DFT results

| Crystal | Symmetry | Case | Theory | Remark | Maximum zone-center phonon frequency (no LO-TO splitting) [cm^-1] | expt. |
|---|---|---|---|---|---|---|
| wurtzite zinc sulfide | - | - | DFT (PBE) | without LO-TO splitting | 321 | ZnS (F-43m): highest zone-centre phonon = 277.5 cm⁻¹ (16 K, Raman scattering) |
| Ag2ClBr | R-3m | -3% biaxial strain in the (0001) plane | DFT (PBE) | without LO-TO splitting | 155 | - |
| Pt2 Si2 Th1 | I4/mmm, tetragonal | - | PET-OMat-S (machine-learned potential) | without LO-TO splitting | 393 | - |
| Cu2 In1 La1 O4 | C2/m, monoclinic | -2% isotropic strain within the (001) plane | DFT (PBE) | without LO-TO splitting | 645 | - |
| 2H-SiGe | - | - | GFN1-xTB (tight binding) | without LO-TO splitting | 333 | Si0.5Ge0.5 (diamond-type random alloy, Fd-3m): highest zone-centre phonon = 490 cm⁻¹ (film, 300 K, Raman scattering) |
| SnSiO4 | P-6m2 | - | DFT (PBEsol) | without LO-TO splitting | 1171 | - |
| Hg1 S2 Zn1 | P3m1, trigonal | - | DFT (PBE) | without LO-TO splitting | 309 | - |
| Co1 Cu1 Ti2 | P4mm, tetragonal | - | EAM (force field) | without LO-TO splitting | 277 | - |